{"compound": "green phase BaTm2CuO5", "experiment": "a = 12.095, b = 5.6, c = 7.06 Å (diffraction, on the paper's own axes)", "method": "B3LYP", "lattice constant a [Å]": 12.120, "lattice constant b [Å]": 5.646, "lattice constant c [Å]": 7.170}
{"compound": "osmium diantimonide", "space_group": "Pnnm", "experiment": "a = 5.938, b = 6.696, c = 3.204 Å (298 K, diffraction, on the paper's own axes)", "method": "HSEsol", "lattice constant a [Å]": 5.907, "lattice constant b [Å]": 6.648, "lattice constant c [Å]": 3.182}
{"compound": "Tl3AsS4", "space_group": "Pnma", "experiment": "a = 8.894, b = 10.855, c = 9.079 Å (diffraction, on the paper's own axes)", "method": "OFR2", "lattice constant a [Å]": 8.907, "lattice constant b [Å]": 10.747, "lattice constant c [Å]": 9.074}
{"compound": "osmium sesquisilicide", "space_group": "Pbcn", "experiment": "a = 11.094, b = 8.927, c = 5.551 Å (diffraction, on the paper's own axes)", "method": "B3LYP", "lattice constant a [Å]": 11.306, "lattice constant b [Å]": 9.014, "lattice constant c [Å]": 5.651}
{"compound": "Na2Ga2GeS6", "space_group": "Fdd2", "experiment": "a = 12.405, b = 22.73, c = 7.274 Å (single crystal, 293 K, single-crystal X-ray diffraction, on the paper's own axes)", "method": "rVV10", "lattice constant a [Å]": 12.727, "lattice constant b [Å]": 22.829, "lattice constant c [Å]": 7.230}
{"compound": "KSb5S8", "space_group": "Pc", "method": "optB88-vdW", "lattice constant a [Å]": 8.334, "lattice constant b [Å]": 19.557, "lattice constant c [Å]": 12.146, "cell angle β [degrees]": 131.78}
{"compound": "body-centered cubic molybdenum", "experiment": "a = 3.15 Å", "method": "optB86b-vdW", "lattice constant a [Å]": 3.146}
{"compound": "L21 Co2MnSi", "experiment": "a = 5.654 Å", "method": "LDA", "lattice constant a [Å]": 5.507}
{"compound": "Zr5Sn3", "space_group": "P6_3/mcm", "experiment": "a = 8.461 Å (Mn5Si3 type)", "method": "LDA", "lattice constant a [Å]": 8.376, "lattice constant c [Å]": 5.678}
{"compound": "Ba2In2Se5", "space_group": "Pbca", "experiment": "a = 12.225, b = 13.657, c = 13.182 Å (diffraction, on the paper's own axes)", "method": "BLYP", "lattice constant a [Å]": 12.836, "lattice constant b [Å]": 14.231, "lattice constant c [Å]": 13.772}
{"compound": "K4Si23", "space_group": "Pm-3n", "experiment": "a = 10.3 Å (single crystal)", "method": "PBE0", "lattice constant a [Å]": 10.273}
{"compound": "LaCoGe3", "space_group": "I4mm", "experiment": "a = 4.351, c = 9.872 Å (tetragonal BaNiSn3 type, 300 K, powder X-ray diffraction)", "method": "BEEF-vdW", "lattice constant a [Å]": 4.386, "lattice constant c [Å]": 9.958}
{"compound": "manganese bismuth telluride", "space_group": "R-3m", "experiment": "a = 4.331, c = 40.915 Å (powder X-ray diffraction refinement)", "method": "revTPSS", "lattice constant a [Å]": 4.290, "lattice constant c [Å]": 41.748}
{"compound": "MnP-type platinum monosilicide", "experiment": "a = 5.595, b = 3.603, c = 5.932 Å (diffraction, on the paper's own axes)", "method": "optB88-vdW", "lattice constant a [Å]": 5.709, "lattice constant b [Å]": 3.642, "lattice constant c [Å]": 5.995}
{"compound": "Gd5Si3", "space_group": "P6_3/mcm", "experiment": "a = 8.51 Å", "method": "HSE", "lattice constant a [Å]": 8.619, "lattice constant c [Å]": 6.378}
{"compound": "Pb4Ga4GeS12", "space_group": "P-42_1c", "experiment": "a = 12.673, c = 6.128 Å (293 K, diffraction)", "method": "r2SCAN+rVV10", "lattice constant a [Å]": 12.678, "lattice constant c [Å]": 6.110}
{"compound": "zirconium triselenide", "space_group": "P2_1/m", "experiment": "a = 5.415, b = 3.753 Å (monoclinic quasi-1D ZrSe3, 300 K, powder XRD, on the paper's own axes)", "method": "vdW-DF3-opt2", "lattice constant a [Å]": 5.404, "lattice constant b [Å]": 3.743, "lattice constant c [Å]": 9.417, "cell angle β [degrees]": 97.36}
{"compound": "AuCu3-type TmIn3", "experiment": "a = 4.561 Å (ordered Cu3Au type)", "method": "LAK", "lattice constant a [Å]": 4.667}
{"compound": "hexagonal ReB2", "space_group": "P63/mmc", "experiment": "a = 2.899, c = 7.475 Å (powder, 300 K, X-ray diffraction)", "method": "revPBE+D3", "lattice constant a [Å]": 2.877, "lattice constant c [Å]": 7.448}
{"compound": "AgTe", "space_group": "Pnma", "experiment": "a = 20.1, b = 8.882, c = 4.614 Å (diffraction, on the paper's own axes)", "method": "r2SCAN+rVV10", "lattice constant a [Å]": 19.889, "lattice constant b [Å]": 8.942, "lattice constant c [Å]": 4.656}
{"compound": "ThMn12-type titanium dodecaberyllide", "experiment": "a = 7.36, c = 4.195 Å (ThMn12 type)", "method": "revTPSS", "lattice constant a [Å]": 7.314, "lattice constant c [Å]": 4.130}
{"compound": "alpha-bismuth trioxide", "experiment": "a = 5.849, b = 8.166, c = 7.51 Å (monoclinic alpha, P21/c setting, on the paper's own axes)", "method": "BLYP", "lattice constant a [Å]": 6.032, "lattice constant b [Å]": 8.724, "lattice constant c [Å]": 7.713, "cell angle β [degrees]": 113.11}
{"compound": "BGSe", "space_group": "Pc", "experiment": "a = 7.625, b = 6.511, c = 14.702 Å (X-ray diffraction, on the paper's own axes)", "method": "rev-vdW-DF2", "lattice constant a [Å]": 7.691, "lattice constant b [Å]": 6.564, "lattice constant c [Å]": 14.770, "cell angle β [degrees]": 121.14}
{"compound": "monoclinic lithium zirconium oxide", "experiment": "a = 5.422, b = 9.022, c = 5.419 Å (neutron powder diffraction, on the paper's own axes)", "method": "r²SCAN", "lattice constant a [Å]": 5.375, "cell angle β [degrees]": 112.07}
{"compound": "A15 triniobium germanide", "experiment": "a = 5.168 Å (cubic, X-ray diffraction)", "method": "SCAN", "lattice constant a [Å]": 5.132}
{"compound": "CsDyCdSe3", "space_group": "Cmcm", "experiment": "a = 4.242, b = 15.827, c = 11.083 Å (153 K, diffraction, on the paper's own axes)", "method": "revPBE", "lattice constant a [Å]": 4.352, "lattice constant b [Å]": 16.819, "lattice constant c [Å]": 11.338}
{"compound": "Sc2Al", "space_group": "P6_3/mmc", "experiment": "a = 4.888, c = 6.166 Å (Ni2In type, powder, X-ray diffraction)", "method": "rVV10", "lattice constant a [Å]": 4.887, "lattice constant c [Å]": 6.134}
{"compound": "honeycomb lithium iridate", "experiment": "a = 5.175, b = 8.936, c = 5.119 Å (single crystal, 295 K, single-crystal X-ray diffraction, on the paper's own axes)", "method": "HSE", "lattice constant a [Å]": 5.178, "lattice constant b [Å]": 8.794, "lattice constant c [Å]": 5.116, "cell angle β [degrees]": 110.29}
{"compound": "Ti2CS MAX phase", "experiment": "a = 3.21, c = 11.2 Å (hexagonal)", "method": "revPBE+D3", "lattice constant a [Å]": 3.141, "lattice constant c [Å]": 11.070}
{"compound": "Sr5Nb4O15", "space_group": "P-3c1", "experiment": "a = 5.666, c = 22.968 Å (293 K, diffraction)", "method": "PBE0", "lattice constant a [Å]": 5.654, "lattice constant c [Å]": 22.979}
{"compound": "orthorhombic lanthanum iron oxide", "experiment": "a = 5.556, b = 5.565, c = 7.862 Å (orthorhombic perovskite, powder, 300 K, Pbnm setting, on the paper's own axes)", "method": "HSE", "lattice constant a [Å]": 5.585, "lattice constant b [Å]": 7.843, "lattice constant c [Å]": 5.532}
{"compound": "Nb", "space_group": "Im-3m", "experiment": "a = 3.3 Å (293 K, X-ray diffraction)", "method": "r2SCAN+D4", "lattice constant a [Å]": 3.297}